tetragonal Al1 As5 In4 (I$\bar{4}$, tetragonal) / GGA-PBE / theoretical density 5.059 g/cm³ / mean NN distance 2.581 Å / lattice parameter along the a axis 9.628 Å / c 6.096 Å / avg. NN distance at the As site (4 neighbors) 2.640 Å
tetragonal Al1 Cu2 Ga1 S4 (I$\bar{4}$, tetragonal), -3% (001) biaxial strain, out-of-plane dimension fixed / GGA-PBE / static ε$_r$ 9.5
tetragonal Cr1 N2 Ta2 W1 (P4mm, tetragonal) / PET-OMat-S (machine-learned potential) / formation energy per atom -0.75 eV/atom
Ga1 Ge1 Sb1 Te4, 2D sheet / GGA-PBEsol / near-Fermi-level density of states (DOS, window half-width ≈ 0.2 eV) 0.386 states/eV per atom
triclinic Cu2 F12 Sr2 V1 (P$\bar{1}$, triclinic) / PBE+U / lattice parameter along the a axis 4.930 Å / lattice constant b 6.349 Å / c 8.894 Å
Mo1 Se1 Te1, 2D sheet, +3% uniaxial strain along the shortest lattice vector / PET-OMAD-S (machine-learned potential) / strain-induced change in total energy 8.277 meV atom⁻¹ / uniaxial stress (tension positive) 2.663 N/m
rhombohedral Ag1 Co2 Ni1 (R3m, rhombohedral) / EAM (force field) / stiffness matrix element C44 38.88 GPa / ν$_H$ 0.352 / polycrystalline P-wave velocity 4.697 km s⁻¹ / transverse acoustic velocity v$_T$ in polycrystalline form 2.244 km s⁻¹ / θ$_D$ from the mean sound velocity 320.6 K
NiAs-type TiS, -1% uniaxial deformation along [0001] / GGA-PBE / lattice parameter along the a axis 3.270 Å / c 6.400 Å / theoretical density 4.481 g/cm³ / mean NN distance 2.474 Å / shortest Ti nearest-neighbour distance 2.474 Å / d$_{max}$ from Ti to its first coordination shell 2.474 Å; vs lab value: unstrained TiS (P63/mmc): a = 3.299, c = 6.38 Å (diffraction), density = 4.46 g/cm³
trigonal Al1 As2 Ga1 (P3m1, trigonal), +2% (0001) biaxial strain, out-of-plane dimension fixed / GFN1-xTB (tight binding) / lowest ω$_{opt}$(Γ) (< 0 if imaginary) 47.52 1/cm
tetragonal O2 Sr1 Te1 Zr1 (P4/mmm, tetragonal) / GGA-PBEsol / V/N 20.8 Å³ per atom
TaP (P-6m2) / GGA-PBEsol / formation energy per atom -1.01 eV/atom
tetragonal Ge2 Pb1 Si1 (P$\bar{4}$m2, tetragonal) / MACE-MPA-0 (machine-learned potential) / bulk modulus B 42 GPa
tetragonal N5 W4 Zr1 (I4/m, tetragonal), fixed ZrTi$_4$N$_5$ cell / r²SCAN (remark: doubtful) / near-Fermi-level density of states (DOS, window half-width ≈ 0.2 eV) 0.325 states/eV per atom
cubic Ag6 Cl8 Mg1 (Fm$\bar{3}$m, cubic), +1.6% (110) biaxial strain, out-of-plane dimension fixed / PET-OMAD-S (machine-learned potential) / strain-induced change in total energy 3.135 meV atom⁻¹ / average in-plane stress (tensile positive) 1.404 GPa
B2 HfCo (Pm$\bar{3}$m, cubic) / r²SCAN (remark: not the ground state) / net magnetization 0.49 μ_B/atom
1T-SnSe$_2$ (P$\bar{3}$m1, trigonal) / PBE+D3(BJ) / bulk modulus B 34 GPa